Simulation summary

Task: estimate the r²SCAN0 result for Zr₈Pd₅Pt₃Sn₂Ge₂Si₄ [Cm, monoclinic].
Answer: atomic volume 19 Å³/atom

Task: estimate the DFT (LDA) result for a neutral zinc-on-mercury antisite defect (site 2 of 3) in CdHg₃Zn₃Te₇ [R3m, rhombohedral] (42-atom supercell, referenced to the pure elements) (remark: doubtful: it includes the strain energy of another functional's geometry).
Answer: defect formation enthalpy ΔHf -0.4 eV

Q: What does BEEF-vdW give for the (001) surface of CoSn₄ [I4₁/acd, tetragonal] (thickness t = 17.3 Å)?
A: The E_vac − EF is 4.5 eV.

Task: estimate the DFT (LDA) result for a neutral germanium-on-silicon antisite defect (site 2 of 10) in Sn₃GeSi₁₀ [Cm, monoclinic] (42-atom supercell, referenced to the pure elements) (remark: doubtful: it includes the strain energy of another functional's geometry).
Answer: defect formation enthalpy ΔHf -0.1 eV

Task: estimate the DFT (LDA) result for CaY₂Se₄ [Imma, orthorhombic].
Answer: me* 0.38 m_e

Task: estimate the PET-MAD-S 1.6 (machine-learned potential) result for CsKCd₂Sb₂ [P3̄m1, trigonal].
Answer: atomic volume 38 Å³/atom

Task: estimate the PET-OMat-S (machine-learned potential) result for the (100) surface of K₂RuCl₄Br₂ [I4/mmm, tetragonal] (thickness t = 10.4 Å).
Answer: surface energy per unit area 0.1 J/m²

Q: What does DFT (r2SCAN) give for a substitutional zirconium impurity at the titanium site in Ti₂Pd₂InGa [P6̄m2, hexagonal] (site fraction 1/12)?
A: The ΔE_sub is -0.3 eV.

Q: What does r²SCAN+rVV10+SOC give for a substitutional lithium impurity at the germanium site (site 4 of 4) in SnGe₂Te₃ [Cm, monoclinic] (site fraction 1/12) (remark: doubtful: it includes the strain energy of another functional's geometry)?
A: The ΔE_sub is -1.7 eV.

Task: estimate the PET-OMat-S (machine-learned potential) result for the (110) surface of LiAuS2 [C2/m] (12.6 Å film).
Answer: surface energy per unit area 0.6 J/m²

Task: estimate the DFT (PBEsol) result for YGa [Cmcm, orthorhombic].
Answer: atomic volume 23 Å³/atom
Measurements on it find a volume of 23.79 Å³/atom (diffraction).

Q: What does rVV10 give for a 2D sheet of Ta₂WMoO₁₁ [R3m, rhombohedral] (2-layer slab)?
A: The energy of cleavage is 0.5 J/m².